Formula	Symmetry	Case	Method	Remark	Result	observed
nickel monosilicide (NiSi)	P4/nmm	-	SevenNet-l3i5 (machine-learned potential)	-	formation energy per atom -0.5 eV per atom	NiSi (Pnma): formation enthalpy -86.3 kJ/mol, or -0.447 eV/atom
SrLaPd$_2$Sb$_2$	P-3m1	-	HSE06	-	density of states N(E) averaged over approximately E$_F$ ± 0.2 eV 0.248 states/eV per atom	-
GaSbSeTe$_2$	Cm	-	LDA	-	density of states N(E) averaged over approximately E$_F$ ± 0.4 eV 0.265 states/eV per atom	-
BaLa$_2$ZrO$_6$	R3	-	PBEsol	-	static relative permittivity 20	-
LiScRhAs	F-43m	-	HSE06	-	calculated band gap E$_g$ 1.0 eV	-
orthorhombic barium indium oxide	-	(001) plane strained biaxially by +1%	DD-PBE0+SOC	-	calculated lowest direct band-gap energy E$_{dir}$ 2.744 eV	Ba2In2O5 (Ima2): optical gap 2.94 eV (at an unstated temperature, by diffuse reflectance spectroscopy, on a polycrystal)
Mg$_4$Al	I4/m	-	PET-MAD-S 1.6 (machine-learned potential)	without LO-TO splitting	maximum zone-center phonon frequency (no LO-TO splitting) 265 1/cm	-
tin dibromide (SnBr$_2$)	C2/m	-1.5% [100] uniaxial strain	r²SCAN+rVV10	-	longest Sn–X distance (X = first-shell neighbor) 3.038 Å	-
GaAl$_2$As$_3$	P3m1	(10-10) plane strained biaxially by +2%	PET-MAD-S 1.6 (machine-learned potential)	-	atomic volume 24 A^3/atom	-
PtFe3	R-3m	-	HSE06	-	magnetization M 2.3 μ_B/atom	PtFe3 (Cu3Au (L1_2) type, ordered, Pm-3m): saturation moment per atom 2.2 μB (extrapolated to 0 K, magnetization)
BaCaZn$_2$Ge$_2$	Imm2	-	HISS	-	atomic volume 25 A^3/atom	-
YNiAs	P6$_3$/mmc	-	PET-OMat-S (machine-learned potential)	without LO-TO splitting	maximum zone-center phonon frequency (no LO-TO splitting) 262 1/cm	-
PtAl5	P-3m1	on the lattice of NiAl5	SCAN	-	density of states N(E) averaged over approximately E$_F$ ± 0.2 eV 0.350 states/eV per atom	-
MgScHf	P3m1	-	PBEsol	-	stiffness matrix element C13 20.70 GPa; stiffness matrix element C33 146.3 GPa; stiffness matrix element C44 29.20 GPa; intraband plasma frequency ω$_p$ (isotropic average) 2.477 eV; in-plane Drude plasma frequency 2.683 eV; ħω_p,c 2.001 eV	-
K$_3$H$_2$F	Immm	-	PBEsol	-	B$_0$ 19 GPa	-
AlB3P2Sb2	Cmm2	at 12 GPa	r2SCAN	-	atomic volume 15 A^3/atom	-
Li$_6$YLuAs$_4$	C2/m	-	PET-OMat-S (machine-learned potential)	-	atomic volume 17 A^3/atom	-
GeSe2	R-3m	-	HSE06+D3(BJ)	doubtful: it relaxed to a cell whose proportions differ from the given one's by over 8%	calculated band gap E$_g$ 0.0 eV	GeSe2 (amorphous): optical gap 2.1 eV (298 K)
SnZnS$_2$	R3m	(0001) plane strained biaxially by -0.75%	LC-ωPBE	-	calculated band gap E$_g$ 5.9 eV	-
Ti$_6$MoWCo$_4$	I4/mmm	-	MS-B86bl	-	formation energy per atom -0.3 eV per atom	-
TiRhNi$_2$	I4/mmm	at 4.5 GPa	PBEsol	-	atomic volume 12 A^3/atom	-
BaRh$_2$Cu$_3$	P6/mmm	-	HSE06	-	B$_0$ 100 GPa	-
Mg2Sn3	R-3m	on the lattice of Mg2In3	HSE06	without LO-TO splitting	maximum zone-center phonon frequency (no LO-TO splitting) 252 1/cm	-
AgGaTe2	I-42d	-0.75% uniaxial strain along [110]	PBEsol	-	energy relative to the unstrained structure 0.272 meV/atom; applied uniaxial stress (σ > 0 for tension) -0.390 GPa	-